According to HSE, orthorhombic MgNb2O6 (space group Pbcn) has a calculated smallest direct gap of 5.201 eV. Experimentally, MgNb2O6 (Pbcn) has an optical gap of 4.2 eV (single crystal, 15 K, optical absorption edge).
At the PBE0 level, orthorhombic Na2AgCl3 (space group Immm) (under biaxial strain of +1% in the (001) plane) shows a calculated smallest direct gap of 5.206 eV, a strain energy of 0.662 meV per atom and an average in-plane normal stress (+ tensile, − compressive) of 0.472 GPa.
According to HSE, Cs2SrZnBr6 (space group Fm-3m) has a calculated smallest direct gap of 4.134 eV.
At the HSE level, SrTiSi2O7 (space group Cmcm) (+1.5% uniaxial strain along [001]) shows a calculated smallest direct gap of 5.866 eV, a strain energy of 2.270 meV per atom and a uniaxial stress (tension positive) of 3.865 GPa.
At the GW (G0W0 from r²SCAN) level, trigonal KIrS2 (space group P3m1) shows a calculated smallest direct gap of 2.005 eV.
At the DD-RSH-CAM level, RbLiGa2S4 (space group I-4) (+1% biaxial strain in the (100) plane) shows a calculated smallest direct gap of 4.286 eV.
At the rev-vdW-DF2 level, rhombohedral InGaPAs (space group R3m) (-4.5% equibiaxial strain in (0001), other strain components zero) (remark: doubtful: the gap is so narrow that the bands may be crossed or inverted) shows a calculated smallest direct gap of 0.057 eV.
At the HISS+SOC level, Hf2SnS5Te (space group P1) shows a calculated smallest direct gap of 1.688 eV.